crystal & symmetry & system & measured & functional & remark & highest Γ-point phonon frequency [cm^-1] \\
\hline
CsTaN₂ & Fd3̄m, no. 227 & in the CsVN₂ lattice & - & DFT (r2SCAN) & without LO-TO splitting & 1454 \\
SbSe & P3̄m1, no. 164 & in the SbS lattice & - & HSE06+D3(BJ) & without LO-TO splitting & 229 \\
BeTe & P4/nmm, no. 129 & - & BeTe (F-43m): highest zone-centre phonon = 461 cm⁻¹ (film, Raman scattering) & rev-vdW-DF2 & without LO-TO splitting & 540 \\
In₅P₃Sb₂ & I4̄m2, no. 119 & - & - & PET-OMat-S (machine-learned potential) & without LO-TO splitting & 287 \\
PbSi₅ & C2/m, no. 12 & under biaxial strain of +1.2% in the (001) plane & - & DFT (r2SCAN) & without LO-TO splitting & 492 \\
Pd₃Cu & P6₃/mmc, no. 194 & - & - & PET-MAD-S 1.6 (machine-learned potential) & without LO-TO splitting & 242 \\
MgGaAlSeSTe₂ & P1, no. 1 & under biaxial strain of +1% in the (010) plane & - & DFT (PBEsol) & without LO-TO splitting & 394 \\
Ba₂ZnSn & Fm3̄m, no. 225 & - & - & DFT (PBEsol) & without LO-TO splitting & 101 \\
Pb₃S₂BrCl & Cm, no. 8 & - & - & hybrid DFT (HSE06) & without LO-TO splitting & 238 \\
Ba₃Sc₂Cu₂O₅Se₂ & I4/mmm, no. 139 & - & - & DFT (r2SCAN) & without LO-TO splitting & 720 \\
Hf2GaSb3 & P-4m2 & - & - & DFT (PBEsol) & without LO-TO splitting & 202 \\
AuSnBi & F4̄3m, no. 216 & - & - & DFT (PBEsol) & without LO-TO splitting & 95 \\